Simulation summary

K₂TaRuO₆ [Fm-3m]
functional: r2SCAN meta-GGA
remark: not the ground state
unit cell dimension a: 7.888 Å

YPd₄Zn₈ [C2/m]
functional: r2SCAN meta-GGA
unit cell dimension a: 10.21 Å
cell length b: 8.681 Å
length of lattice vector c: 5.413 Å

Ru₄FeGa₅ [P4/mmm]
functional: DFT (PBEsol)
unit cell dimension a: 2.979 Å
length of lattice vector c: 14.73 Å
calculated density: 10.28 g cm⁻³
mean nearest-neighbour distance: 2.561 Å
min. internuclear distance: 2.522 Å

Pb7S3Se4 [C2/m]
functional: HSE06 hybrid DFT
unit cell dimension a: 7.448 Å
cell length b: 4.301 Å
length of lattice vector c: 24.73 Å

HfTa₃C₂ [P6₃/mmc]
functional: r2SCAN meta-GGA
unit cell dimension a: 3.134 Å
length of lattice vector c: 20.24 Å

V₄Mo₅ [I4/mmm]
functional: r2SCAN meta-GGA
unit cell dimension a: 9.207 Å
length of lattice vector c: 3.074 Å
calculated density: 8.712 g cm⁻³
mean nearest-neighbour distance: 2.644 Å
min. internuclear distance: 2.644 Å

Hf₃Se [Cmcm], Nb(Hf) defect (15-fold site), on 1 of 18 sublattice sites
functional: r2SCAN meta-GGA
unit cell dimension a: 3.554 Å
cell length b: 10.22 Å
length of lattice vector c: 8.732 Å
average distance from the impurity site to the 15 nearest atoms: 3.227 Å
atomic volume change ΔΩ/Ω0: -0.882 %

La₂C₂N₄O [C2/c]
functional: r2SCAN meta-GGA
unit cell dimension a: 13.54 Å
cell length b: 6.261 Å
length of lattice vector c: 6.108 Å
experiment: a = 13.53, b = 6.25, c = 6.102 Å (single crystal, single-crystal X-ray diffraction, on the paper's own axes)

Ru₂PtNiAl₄ [P4/mmm], Cu(Ni) defect, on 1 of 4 sublattice sites
functional: r2SCAN meta-GGA
unit cell dimension a: 3.023 Å
length of lattice vector c: 11.56 Å
average distance from the impurity site to the 14 nearest atoms: 2.746 Å
atomic volume change ΔΩ/Ω0: 0.509 %

Ca₂SbAt [R-3m], S(At) defect, on 1 of 7 sublattice sites
functional: r2SCAN meta-GGA
unit cell dimension a: 4.598 Å
length of lattice vector c: 22.70 Å
average distance from the impurity site to the 6 nearest atoms: 3.115 Å
atomic volume change ΔΩ/Ω0: -4.666 %

CsCl-type cobalt monosilicide [Pm-3m], Ta(Co) defect, on 1 of 16 sublattice sites
functional: r2SCAN meta-GGA
unit cell dimension a: 2.792 Å
average distance from the impurity site to the 8 nearest atoms: 2.497 Å
atomic volume change ΔΩ/Ω0: 3.218 %

silicon dioxide [Ibam], Re(Si) defect (site 1 of 2), on 1 of 12 sublattice sites
functional: HSE06 hybrid DFT
unit cell dimension a: 5.075 Å
cell length b: 11.19 Å
length of lattice vector c: 8.765 Å
average distance from the impurity site to the 4 nearest atoms: 1.875 Å
atomic volume change ΔΩ/Ω0: 1.586 %

PtPdNi₂ [R-3m], Co(Ni) defect (next to 9 Ni and 3 Pd), Co doping level: 6.25%
functional: DFT (PBEsol)
unit cell dimension a: 2.650 Å
length of lattice vector c: 50.83 Å
average distance from the impurity site to the 12 nearest atoms: 2.575 Å
atomic volume change ΔΩ/Ω0: 0.045 %

Zn2CdO3 [Cmc21]
functional: r2SCAN meta-GGA
unit cell dimension a: 10.14 Å
cell length b: 5.851 Å
length of lattice vector c: 5.342 Å
calculated density: 6.100 g cm⁻³
mean nearest-neighbour distance: 2.010 Å
min. internuclear distance: 1.969 Å

ordered Ga₀.₅Al₂.₅N₂P [P3m1]
functional: r2SCAN meta-GGA
unit cell dimension a: 3.341 Å
length of lattice vector c: 16.52 Å

NaAgF₄ [I4/mcm]
functional: r2SCAN meta-GGA
unit cell dimension a: 5.473 Å
length of lattice vector c: 10.42 Å
experiment: a = 5.54, c = 10.56 Å (KBrF4 type, X-ray powder diffraction)